{"compound": "BiAlO3", "space_group": "C2/m", "method": "GGA-PBE", "cell volume per atom [Å3/atom]": 13.0}
{"compound": "Ge2BiSbS5", "space_group": "R3m", "method": "r2SCAN+rVV10", "cell volume per atom [Å3/atom]": 23.4}
{"compound": "ordered GaAs0.5P0.5", "space_group": "No. 8", "method": "GFN1-xTB (tight binding)", "cell volume per atom [Å3/atom]": 23.2}
{"compound": "strontiofluorite (SrF2)", "system": "+2.4% biaxial strain in the (110) plane", "method": "AM05", "cell volume per atom [Å3/atom]": 16.7, "measured": "unstrained SrF2 (Fm-3m): volume 15.54 Å³/atom (diffraction)"}
{"compound": "Cs2Zn3N2Te", "space_group": "No. 191", "method": "MACE-MPA-0+D3(BJ) (machine-learned potential)", "cell volume per atom [Å3/atom]": 28.9}
{"compound": "WRuAgAl", "space_group": "No. 216", "method": "GGA-PBE", "cell volume per atom [Å3/atom]": 15.5}
{"compound": "WTeO6", "space_group": "No. 148", "system": "+1% biaxial strain in the (0001) plane", "method": "GGA-PBE", "cell volume per atom [Å3/atom]": 13.0}
{"compound": "Fe4N", "space_group": "Pm-3m", "method": "GGA-PBEsol", "cell volume per atom [Å3/atom]": 10.1, "measured": "Fe4N (P-43m): volume 10.89 Å³/atom (diffraction)"}
{"compound": "Sc4InN5", "space_group": "R-3m", "system": "+1.6% biaxial strain in the (0001) plane", "method": "GGA-PBE", "cell volume per atom [Å3/atom]": 12.1}
{"compound": "PdSe", "space_group": "P63/mmc", "system": "+2% uniaxial strain along [0001]", "method": "r²SCAN", "cell volume per atom [Å3/atom]": 18.5, "measured": "unstrained PdSe (P42/mbc): volume 19.50 Å³/atom (153 K, diffraction)"}
{"compound": "simple cubic Sb", "method": "GGA-PBEsol", "cell volume per atom [Å3/atom]": 28.9, "measured": "volume 31.55 Å³/atom (diffraction)"}
{"compound": "Hf2Nb2VN5", "space_group": "I4/mmm", "method": "PET-OMat-S (machine-learned potential)", "cell volume per atom [Å3/atom]": 11.0}